Calculated properties

Formula & Space group & Case & Functional & Remark & Result & measured \\
\hline
Ti8N5 & P-4m2 & - & r²SCAN & - & net magnetization 0.0 μ_B/atom & - \\
AlV2O4 & Fd-3m & - & r²SCAN & - & net magnetization 0.0 μ_B/atom & - \\
MgBe2Se3 & Cc & - & GW (G0W0@HSE06) & - & computed E_g 4.6 eV & - \\
anti-Ruddlesden–Popper Ba4As2O & - & - & HSE & - & computed smallest direct gap 1.23 eV; computed SOC-corrected band gap 1.13 eV & - \\
monoclinic Sr2Ta2O7 & P21/c & - & G0W0 with spin-orbit coupling & - & computed E_g 5.2 eV & Sr2Ta2O7 (Cmcm): band gap 4.6 eV \\
monoclinic FeCo4Al & C2/m & - & r²SCAN & - & computed E_g 0.0 eV & - \\
ScAlO3 & Pm-3m & - & HSE & - & formation enthalpy -3.0 eV per atom & - \\
CaAl2Si2-type BaMg2As2 & P-3m1 & - & diffusion Monte Carlo on cohesion (with LDA's fixed nodes) & - & DMC cohesive energy 3.29 eV per atom & - \\
Mg5Se4S & Immm & - & r²SCAN+rVV10 & - & volume per atom 20 Å³ per atom & - \\
trigonal K3NaP2O6F2 & P-3m1 & - & r²SCAN & - & computed E_g 5.4 eV & - \\
monoclinic Hf3ZrN & Cm & - & r²SCAN & - & theoretical density 11.31 g/cc; energy above the convex hull of competing phases 39 meV/atom; energy of cohesion 6.72 eV per atom; density of states at the Fermi level 0.30 per eV per atom & - \\
hexagonal BaThN2 & P63/mmc & - & r²SCAN & - & net magnetization 0.0 μ_B/atom & - \\
monoclinic NiVO4 & C2/c & - & r²SCAN+U & the magnetic order is undecided & maximum local moment m_max 1.07 Bohr magnetons; μ_0M_s 0.17 T; energetic preference for ferromagnetism over the lowest-lying alternative ordering 1 meV per magnetic atom & - \\
orthorhombic Na2TeO4 & Pbcn & - & r²SCAN & - & modulus of rigidity (G) 35 GPa; Young modulus 90 GPa & - \\
Ti4SiC2 & Cmcm & (023) surface & r²SCAN & - & E_surf 2.3 J/m^2 & - \\
orthorhombic LaNiIn4(112) & Cmcm & NSP calculation & r²SCAN & - & E_surf 0.8 J/m^2 & - \\
rhombohedral CaLaC & R3m & - & derived from the RPA on formation and cohesion (on r²SCAN's orbitals) & - & gravimetric heat of formation (RPA, exothermic positive) 0.01 kJ/g & - \\
TaMo7 & Immm & - & r²SCAN & - & net magnetization 0.0 μ_B/atom & - \\
orthorhombic Mg2RhH4 & Immm & - & r²SCAN & - & net magnetization 0.0 μ_B/atom & - \\
cubic Fe7Pt & Im-3m & - & r²SCAN+DMFT at 600 K with a fixed double counting, paramagnetic & - & energy gap from paramagnetic DMFT 0.0 eV; largest unscreened (instantaneous) local moment along one axis within DMFT 2.54 Bohr magnetons; largest long-lived local moment along one axis in paramagnetic DMFT 2.18 Bohr magnetons & - \\
tetragonal RuTaO4(100) & I41md & - & r²SCAN & - & work function Φ 5.4 eV & - \\
monoclinic RhSnTe & P21/c & - & r²SCAN & - & theoretical density 8.55 g/cc; energy above the convex hull of competing phases -19 meV/atom; energy of cohesion 4.18 eV per atom & - \\
rhombohedral Mg5Ta3N8 & R-3m & - & r²SCAN & - & formation enthalpy -1.3 eV per atom & - \\
Zr2TaC2 & C2/c & (10-1) surface & r²SCAN & - & E_surf 2.0 J/m^2 & - \\